InGa3N3As in P3m1, no. 156 (on the lattice of InAl3N3As) was studied in GGA-PBEsol, where its theoretical band gap equals 0.00 eV. LiCaBr3 in R3c, no. 161 was studied in GGA-PBEsol, where its energy of formation equals -1.97 eV per atom. Within HSE06, Co2MnNiB2 in Fmm2, no. 42 (+1.5% shear strain between [001] and [100]) is found to have a net moment of 1.16 μB per atom. Within B3LYP, LuMoO4Cl in P-1, no. 2 is found to have a theoretical band gap of 4.47 eV. Within optB88-vdW, delafossite YCuO2 in R-3m (+1% uniaxial strain along [11-20]) is found to have a volume of 15.6 Å³ per atom. LaScAl2 in Fm-3m, no. 225 (on the lattice of LaScZn2) was studied in r²SCAN, where its mean distance to the nearest neighbour equals 3.092 Å and its mean distance from the Al site to its 8 nearest neighbours equals 3.092 Å. RbGeH2 in C2, no. 5 was studied in GGA-PBEsol, where its hole mass (harmonic mean over directions) equals 1.786 m_e. Within r²SCAN, RhPt5 in Cmmm, no. 65 is found to have a volume of 15.0 Å³ per atom. NbHf2SiC4 in P3m1, no. 156 (on the lattice of NbTi2SiC4) was studied in WC, where its theoretical band gap equals 0.00 eV. ordered SrMg0.5Zn0.5 in P4mm, no. 99 was studied in rVV10 (remark: doubtful: it relaxed to a cell whose proportions differ from the given one's by over 8%), where its volume equals 33.6 Å³ per atom. Within GGA-PBEsol, SmCu2Ge2 in I4/mmm, no. 139 (remark: not the ground state; without LO-TO splitting) is found to have a top optical phonon of 240 cm⁻¹. hcp nickel was studied in WC+SOC, where its density of states within about 0.2 eV of the Fermi level equals 1.974 states/eV per atom and its largest spin moment on one atom equals 0.638 μB. As measured, Ni (fcc, Fm-3m) has an ordered moment of 0.6 μB (for Ni, 0 K, neutron diffraction). Sc3BiSeTe5 in Cm, no. 8 was studied in r2SCAN+rVV10, where its energy of formation equals -1.18 eV per atom. B20 CoSi in P213 (-1.5% uniaxial strain along [111]) was studied in vdW-DF2 (remark: without LO-TO splitting), where its top optical phonon equals 400 cm⁻¹. In experiments on unstrained CoSi (B20 cubic, P213), the highest zone-centre phonon is 423.4 cm⁻¹ (single crystal, 40 K, inelastic neutron scattering). NiAs-type aluminium arsenide (+2% uniaxial strain along [0001], other dimensions held) was studied in PET-OMat-S (machine-learned potential) (remark: without LO-TO splitting), where its top optical phonon equals 299 cm⁻¹. Experiment gives unstrained AlAs (zinc blende, F-43m) a highest zone-centre phonon of 363 cm⁻¹ (Raman). Within HSE06+D3(BJ), HfSnS4 in C2/m, no. 12 is found to have a theoretical band gap of 1.04 eV. Hf2Ir2BiSb in P-4m2, no. 115 was studied in PET-OMAD-S (machine-learned potential), where its elastic constant C44 equals 55.82 GPa, its Poisson's ratio (Hill average) equals 0.342, its longitudinal speed of sound in a polycrystal equals 4.005 km/s, its transverse speed of sound in a polycrystal equals 1.961 km/s and its elastic Debye temperature equals 237.4 K. Y2TiIn2 in Immm, no. 71 (on the lattice of Y2ScIn2) was studied in LAK, where its density of states within about 0.2 eV of the Fermi level equals 0.419 states/eV per atom, its spin polarisation near the Fermi level equals 37.82 % and its largest spin moment on one atom equals 1.349 μB. BaSbAsO6 in P312, no. 149 was studied in DD-r2SCANH, where its theoretical band gap equals 6.67 eV. Within HSE06, SnW2Se6 in C2/m is found to have a theoretical band gap of 0.00 eV. Within PET-MAD-S 1.6 (machine-learned potential), SnGe in P63mc is found to have an energy of mixing from Ge and Sn in the P63/mmc structure of 16.79 meV/atom. SrPdP in P-6m2, no. 187 was studied in SevenNet-0 (machine-learned potential), where its shear modulus (Hill average) equals 19.70 GPa, its Young's modulus (Hill average) equals 54.21 GPa, its elastic constant C11 equals 116.1 GPa, its elastic constant C12 equals 76.66 GPa, its elastic constant C13 equals 47.44 GPa and its elastic constant C33 equals 94.89 GPa. YAl2GaN4 in Pm was studied in GGA-PBEsol (remark: without LO-TO splitting), where its top optical phonon equals 732 cm⁻¹. Within r²SCAN, mercuric molybdate in C2/c, no. 15 (-2.4% biaxial strain in the (100) plane) is found to have a volume of 13.4 Å³ per atom. In experiments on unstrained HgMoO4 (C2/c), the volume is 13.58 Å³/atom (diffraction). Within LDA, La2AlSn in Amm2 is found to have a density of states within about 0.2 eV of the Fermi level of 1.024 states/eV per atom and a mean Fermi velocity of 2.370 10⁵ m/s. ordered Ge0.4Sn0.6 in R3m, no. 160 was studied in GFN1-xTB (tight binding), where its lowest optical phonon at the zone centre (negative if imaginary) equals 20.22 cm⁻¹. TiSiC2 in P-4m2, no. 115 (+0.8% uniaxial strain along [100]) was studied in r²SCAN, where its theoretical band gap equals 0.86 eV. AgNaSn2Cl6 in R3, no. 146 was studied in WC, where its volume equals 26.6 Å³ per atom. Li2GeSe2Te in Imm2, no. 44 was studied in mTASK, where its theoretical smallest direct gap equals 2.255 eV. Sn2AsS in R-3m, no. 166 (-3.6% uniaxial strain along [11-20], other dimensions held) was studied in r²SCAN, where its lowest optical phonon at the zone centre (negative if imaginary) equals 15.38 cm⁻¹. Within LDA, Hf2SnPtS8 in C2/m, no. 12 is found to have a theoretical band gap of 0.49 eV. Within TM, TiMoInC in P63mc is found to have a density of states within about 0.2 eV of the Fermi level of 0.404 states/eV per atom.